Simulation summary

Task: estimate the r²SCAN result for LuNiAl2 in Cmcm.
Answer: V/N 16.7 Å³/atom

Q: What does HSE06 give for Cu2MgSiSe3Te in Cm?
A: The V/N is 23.6 Å³/atom.

Q: What does HSE06 give for CdMgSe2 in Cm?
A: The V/N is 27.6 Å³/atom.

Q: What does rVV10 give for Zn4Te3Se in I4mm?
A: The V/N is 27.0 Å³/atom.

Task: estimate the MACE-MPA-0 (machine-learned potential) result for HfSb2 in Pnnm.
Answer: V/N 24.0 Å³/atom
When it is measured, the volume is 24.00 Å³/atom (diffraction).

Q: What does MACE-MPA-0 (machine-learned potential) give for PtSn3Te8 in P-3m1?
A: The V/N is 29.8 Å³/atom.

Q: What does PET-OMat-S (machine-learned potential) give for In3Ni7 in C2/m?
A: The V/N is 13.5 Å³/atom.

Task: estimate the r2SCAN+SOC result for CsRbF4 in Cmmm.
Answer: V/N 19.9 Å³/atom

Q: What does PBEsol give for InAgYSr in I-4m2?
A: The V/N is 26.9 Å³/atom.

Task: estimate the LAK result for Ba2SiGeN4 in I-4.
Answer: V/N 15.5 Å³/atom

Q: What does SevenNet-0 (machine-learned potential) give for NiSrSe2 in Cmcm (remark: doubtful: it relaxed to a cell whose proportions differ from the given one's by over 8%)?
A: The V/N is 25.3 Å³/atom.

Task: estimate the MACE-MPA-0 (machine-learned potential) result for BiSr4Cs2SbO10 in C2/m.
Answer: V/N 17.7 Å³/atom